PBE predicts that the (11-20) surface of CaHfNP in R3m (5.3 Å film) has an ionization potential of 4.1 eV.
HSE06@PBE predicts that Mo2WS6 in Cm has a calculated bandgap of 1.3 eV.
PBE+D3(BJ) predicts that S incorporated on the Se sublattice (site 3 of 3) in Ga3InTeSe3 in P3m1 (1 out of 12) has a cell length a of 3.911 Å, a c-axis lattice parameter of 16.18 Å, an average distance from the dopant site to its 3 nearest neighbors of 2.420 Å and a relative change in mean atomic volume of -0.659 %.
r2SCAN predicts that I substituting for S in a sheet of MoS2 (4.17% I) (remark: doubtful) has a WF of 4.5 eV.
As measured, the (10-10) surface of ZnO (P63mc) has an ionisation energy of 7.82 eV ((10-10) face). HSE06@PBE predicts that the (10-10) surface of wurtzite ZnO in P63mc (11.2 Å film) has an ionization potential of 7.3 eV.
PBE gives the CsO3Cl (100) surface in Pmn21 (film thickness 13.1 Å) a surface formation energy of 0.1 J m-2.
rigid-ion Morse (force field) predicts that the (11-20) surface of MgZnO2 in P3m1 (8.2 Å film) has a surface formation energy of 1.3 J m-2.
LDA gives a sheet of SnMoSSe3 in Cm (2 layers) a WF of 5.5 eV.
PBEsol predicts that the B2 AlRh (110) surface in Pm-3m (film thickness 8.5 Å) has a WF of 4.9 eV.
PBE predicts that the Ge6SiC (11-20) surface in P3m1 (film thickness 3.9 Å) has a surface formation energy of 0.5 J m-2.
PBEsol predicts that Al3InO6 in Cm has a calculated largest energy gap near the Fermi level of 3.137 eV and a calculated HOMO-LUMO energy gap ΔEHL of 3.137 eV.
SCAN predicts that the L10 GaTi (101) surface (film thickness 9.1 Å) (remark: doubtful: it includes the strain energy of another functional's geometry) has a surface formation energy of 1.8 J m-2.
PBE0@PBE gives a neutral C self-interstitial in SnSiC2 in P3m1 (36-site supercell) a calculated largest energy gap near the Fermi level of 1.885 eV, a calculated HOMO-LUMO energy gap ΔEHL of 1.885 eV, a net spin magnetisation per cell of 2 Bohr magnetons and a largest single-site spin moment (m_max) of 0.231 Bohr magnetons.
SevenNet-l3i5 (machine-learned potential) predicts that F incorporated on the S sublattice (site 1 of 3) in HgS in P63mc (1 out of 18) has a substitutional energy of -1.6 eV.
LDA predicts that ZrN in P-3m1 has a DOS within ~0.4 eV of EF of 0.360 states/eV per atom.
optB86b-vdW gives substitutional Al (site 1 of 2) in R8 Ge in R-3 (1 out of 32) (remark: doubtful: it includes the strain energy of another functional's geometry) a substitutional energy of 0.1 eV.
PBE predicts that a neutral Zr vacancy in HfZrO4 in I41/a (24-atom cell, from the pure elements) has a defect formation energy of 13.5 eV.
PET-OMat-S (machine-learned potential) gives Cd2Sn2As3P in C2 a transverse elastic wave velocity in the polycrystal of 2.123 km/s and a Debye temperature from elastic wave velocities of 230.2 K.
PBEsol gives the δ′-NbN (10-10) surface (film thickness 10.3 Å) a ⟨dNN⟩ of 2.150 Å, a geometric slab thickness excluding atomic radii of 9.011 Å and a minimum distance between any two atoms of 2.115 Å.
PBEsol gives Ir4ZnAlB4 in C2/m a minimum distance between any two atoms of 2.127 Å.
PBE predicts that AlGa4P5 in Imm2 has a calculated lowest direct band-gap energy E_dir of 1.766 eV.
PBEsol gives SiGe4C in Cm a calculated bandgap of 0.0 eV.
PBE gives the MnBa2O3 (001) surface in C2/c (film thickness 6.3 Å) (remark: not the ground state) an E_vac − E_CBM of 1.7 eV.
PBE predicts that Sr3BaS4 in Pm-3m has a volume per atom of 29 Å³/atom.
LDA gives a neutral Al self-interstitial in Al4ZnMnTe8 in P1 (28-site supercell) a net spin magnetisation per cell of 9 Bohr magnetons and a largest single-site spin moment (m_max) of 4.258 Bohr magnetons.
HSE06@PBE predicts that a two-dimensional crystal of Sb4SeTe5 in C2/m (2L) has a calculated lowest direct band-gap energy E_dir of 0.666 eV.
LDA gives Co2GeSi in P21 a minimum distance between any two atoms of 2.291 Å.
PBE gives the PdCo (100) surface in C2/m (film thickness 8.7 Å) a ⟨dNN⟩ of 2.496 Å, a geometric slab thickness excluding atomic radii of 6.653 Å and a minimum distance between any two atoms of 2.400 Å.
In experiments on Ti2La2O7 (monoclinic perovskite, P21), the band gap is 3.8 eV. r2SCANh predicts that pyrochlore Ti2La2O7 in Fd-3m has a calculated largest energy gap near the Fermi level of 4.054 eV and a calculated HOMO-LUMO energy gap ΔEHL of 4.054 eV.
rev-vdW-DF2 predicts that PtNiSiGe in P21 (remark: doubtful: it includes the strain energy of another functional's geometry) has a heat of formation of -0.5 eV/atom.
PBE predicts that SnInAu in R-3m has a calculated bandgap of 0.0 eV.
PET-OMAD-S (machine-learned potential) gives GeSc2SeS3 in Imm2 a heat of formation of -1.4 eV/atom.